MACE-MPA-0 (machine-learned potential) run on Pb₄SSe₂Te [No. 8], (100) plane strained biaxially by +1.5% finished: average volume per atom = 31 A^3/atom
PET-OMAD-S+D3(BJ) (machine-learned potential) run on ZrSiTe [P4/nmm], -3% uniaxial strain along [110] (remark: without LO-TO splitting) finished: maximum zone-center phonon frequency (no LO-TO splitting) = 338 cm⁻¹
PBE+U run on GdTbP₂O₈ [No. 119] finished: E_form = -3.5 eV atom⁻¹
GW (G0W0 from PBE) run on GaPO₄ [No. 82] finished: computed minimum direct band gap = 8.191 eV; vs experimental value: GaPO4 (P3121): band gap 7.1 eV
DFT-PBEsol run on intermetallic Ag₂NiSn [No. 216] finished: cell parameter a = 6.367 Å, calculated density = 10.12 g/cm3, average nearest-neighbor distance = 2.757 Å
TPSS run on 4H-ZnS [No. 186] finished: computed energy band gap = 2.4 eV; vs experimental value: band gap 3.85 eV (4H)
PET-OMat-S (machine-learned potential) run on Zn₂Re₂O₇ (zinc rhenium oxide) [No. 227] (remark: without LO-TO splitting) finished: maximum zone-center phonon frequency (no LO-TO splitting) = 732 cm⁻¹
PBEsol+U run on BaSrTi₂O₆ (barium strontium titanium oxide) [No. 160], (0001) in-plane biaxial strain of +2%, no out-of-plane cell relaxation finished: computed minimum direct band gap = 2.559 eV; vs experimental value: BaSrTi2O6 (alloy, Pm-3m): smallest direct gap 3.96 eV (film, optical transmittance)